{"formula": "Zn3SSe2", "sg": "Imm2", "xc": "r2SCANh", "calculated energy band gap [eV]": 2.70}
{"formula": "ordered Mg0.5Hg0.5Se", "sg": "I-42d", "xc": "hybrid DFT (HSE06)", "calculated energy band gap [eV]": 1.67}
{"formula": "ordered Mg0.75Zn0.25O", "sg": "P3m1", "xc": "PBE0", "calculated energy band gap [eV]": 4.55}
{"formula": "CsPSO2", "sg": "Immm", "xc": "DFT (LDA)", "calculated energy band gap [eV]": 3.09}
{"formula": "Al6WO12", "sg": "R-3", "xc": "PBEsol+SOC", "calculated energy band gap [eV]": 3.11}
{"formula": "RbYS2", "sg": "P63/mmc", "case": "biaxial ε∥ = +0.75%, (10-10) plane", "xc": "hybrid DFT (HSE06)", "calculated energy band gap [eV]": 3.33, "lab value": "RbYS2 (R-3m): band gap 4.04 eV (doped, band edge in photoluminescence excitation)"}
{"formula": "SiP", "sg": "R3m", "xc": "r2SCAN+rVV10", "calculated energy band gap [eV]": 0.49, "lab value": "SiP (Cmc21): band gap 1.71 eV"}
{"formula": "Fe3Si", "sg": "Fm-3m", "case": "-2.4% uniaxial strain along [001]", "xc": "MVS", "calculated energy band gap [eV]": 0.00, "lab value": "unstrained Fe3Si (Fm-3m): band gap 0 eV (metallic, no gap)"}